When Cu4Ni5Co in P4/mmm is calculated with DFT-r2SCAN, the average volume per atom is 10.8 Å³/atom.
We ran DFT-PBEsol on Ir2DySi2 in I4/mmm and found that its average volume per atom is 16.2 Å³/atom.
When PbMg2Ba2Ge in Imma is calculated with DFT-r2SCAN, the average volume per atom is 31.6 Å³/atom.
We ran DFT-r2SCAN on Rh2Sc7Se2 in Imm2 and found that its average volume per atom is 20.3 Å³/atom.
When Ag5Pt4 in I4/mmm is calculated with DFT-PBEsol, the average volume per atom is 15.8 Å³/atom.
When HfSe in I41md is calculated with DFT-PBEsol, the average volume per atom is 18.8 Å³/atom.
When YRh2B2C in Fmmm is calculated with DFT-r2SCAN, the average volume per atom is 12.3 Å³/atom.
When InNi6V in P4/mmm is calculated with DFT-PBEsol, the average volume per atom is 11.6 Å³/atom.
We ran DFT-PBEsol on In4Sc4Lu3YO2 in Amm2 (remark: doubtful: it relaxed to a cell whose proportions differ from the given one's by over 8%) and found that its average volume per atom is 21.1 Å³/atom.
When MgAs4 in P21/c is calculated with DFT-HSE06, the average volume per atom is 23.3 Å³/atom. Experiment gives MgAs4 (P41212) a volume of 22.91 Å³/atom (diffraction).
We ran DFT-r2SCAN on Ag8AuPt2 in C2/m and found that its average volume per atom is 16.8 Å³/atom.
We ran EAM (force field) on Pd2Ni2PtZr in Imm2 and found that its average volume per atom is 14.8 Å³/atom.
When MgYNiCu in F-43m is calculated with r²SCAN+rVV10, the average volume per atom is 17.2 Å³/atom.
We ran MACE-MPA-0 (machine-learned potential) on Li2B2SeS3 in C2 and found that its average volume per atom is 15.6 Å³/atom.
We ran DFT-r2SCAN on ZrNbMn2 in Fm-3m and found that its average volume per atom is 15.1 Å³/atom.
We ran PET-OMat-S (machine-learned potential) on PdPtRhTi in P-1 and found that its average volume per atom is 14.8 Å³/atom.
We ran SevenNet-l3i5 (machine-learned potential) on NbSr2SbO7 in Cm and found that its average volume per atom is 14.5 Å³/atom.
When Cs2GeCl5I in I4mm is calculated with DFT-r2SCAN, the average volume per atom is 33.2 Å³/atom.
When PbCa2Ba in Cmcm is calculated with PET-OMat-S (machine-learned potential), the average volume per atom is 41.3 Å³/atom.
When Pb3Sn5Ru in P-62m is calculated with HISS, the average volume per atom is 26.0 Å³/atom.
We ran MACE-MPA-0 (machine-learned potential) on InYSe3 in P21/m and found that its average volume per atom is 32.1 Å³/atom.
We ran PET-MAD-S 1.6 (machine-learned potential) on Ga5AuTi6 in Immm and found that its average volume per atom is 15.6 Å³/atom.
We ran DFT-PBEsol on Be3Li6Si2Ge in Imm2 and found that its average volume per atom is 11.9 Å³/atom.
When AuZn3Pt4 in Fmm2 is calculated with DFT-PBEsol, the average volume per atom is 14.7 Å³/atom.
When Ti2SrBaO6 in Imm2 is calculated with DFT-PBEsol, the average volume per atom is 12.3 Å³/atom.
When Au5Ru4 in I4/mmm is calculated with DFT-HSE06, the average volume per atom is 15.7 Å³/atom.
We ran PET-OMAD-S (machine-learned potential) on tetragonal GaAgS2 and found that its average volume per atom is 21.0 Å³/atom. When it is measured, the volume is 21.30 Å³/atom (diffraction).
When Ni5Mo in Cmmm is calculated with DFT-r2SCAN, the average volume per atom is 11.2 Å³/atom.
We ran DFT-HSE06 on Al2Fe3Si3 in P-1 and found that its average volume per atom is 11.8 Å³/atom. In the lab, it shows a volume of 12.54 Å³/atom (293 K, diffraction).
When rhombohedral perovskite AlPrO3 is calculated with MACE-MPA-0 (machine-learned potential), the average volume per atom is 11.0 Å³/atom. In experiments on it, the volume is 10.78 Å³/atom (diffraction).
When Ca3Pd2Au7 in C2/m is calculated with DFT-r2SCAN, the average volume per atom is 20.3 Å³/atom.
We ran DFT-PBEsol on SnGe4Se2Te3 in R3m and found that its average volume per atom is 25.3 Å³/atom.